First-principles data

Hf3Zr2NbN6 (P3m1) was studied in PBEsol, where its atomic volume equals 11.4 Å^3/atom.
Within LDA+U+SOC, BaCeMn2O6 (P4/mmm) is found to have a net magnetization of 0.69 Bohr magnetons per atom.
Within mBJ, Ca2BiNbO6 (C2/m) is found to have a calculated E_gap of 2.51 eV.
Au2InGaTe4 (I-42m) was studied in HSE06, where its atomic volume equals 31.7 Å^3/atom.
Within r²SCAN+rVV10, FePdSe4 (P2_1/c) is found to have a calculated E_gap of 0.00 eV.
InAlS3 (Pm-3m) was studied in SevenNet-0 (machine-learned potential), where its atomic volume equals 20.8 Å^3/atom.
Within HSE06+BSE, YScCu2O4 (P-3m1) (biaxial ε∥ = -2.4%, (0001) plane) is found to have a binding energy of the lowest zero-momentum exciton of 0.459 eV and a refractive index at 589 nm including excitonic effects of 2.391.
Within PBE0, CdMnTe2 (R3m) (remark: not the ground state) is found to have a net magnetization of 1.25 Bohr magnetons per atom.
Within PBEsol, MnPtCo3Ni3 (Amm2) (+1.5% biaxial strain in the (010) plane) is found to have a net magnetization of 1.27 Bohr magnetons per atom.
Within N12, C16H24Br4CuN2 (C2) (on the lattice of C16H24Cl4CuN2) (remark: doubtful) is found to have a hole effective mass mh* harmonically averaged over directions of 5.091 m_0.
Within r2SCAN, Ge2SnSiO8 (Pmmm) (uniaxially strained by +2% along [001]) is found to have a first-shell O bond distance (max.) of 2.055 Å and an average transverse strain of -0.168 %.
Ir4Zn3In3 (P2/m) was studied in LDA (remark: doubtful: it includes the strain energy of another functional's geometry), where its ΔEf equals -0.05 eV per atom.
Within HSE06+D3, C7H5NO5 (P-1) (biaxial ε∥ = +1.5%, (001) plane) is found to have an atomic volume of 10.0 Å^3/atom. When unstrained C7H5NO5 (P-1) is measured, the volume is 9.91 Å³/atom (120 K, diffraction).
Mg2HfPO6 (R3) was studied in r2SCAN, where its atomic volume equals 11.4 Å^3/atom.
Sr5PbTe6 (P-31m) was studied in r2SCAN, where its C33 equals 71.82 GPa, its C44 equals 26.05 GPa, its Poisson's ratio (Hill) equals 0.256, its polycrystalline longitudinal sound velocity equals 3.498 km s⁻¹, its polycrystalline shear wave velocity equals 2.004 km s⁻¹ and its Debye temperature from elastic constants equals 197.5 K.
Within CAM-B3LYP, Zr2SnS6 (P-3m1) (-3.6% biaxial strain in the (0001) plane) is found to have a calculated E_gap of 4.02 eV.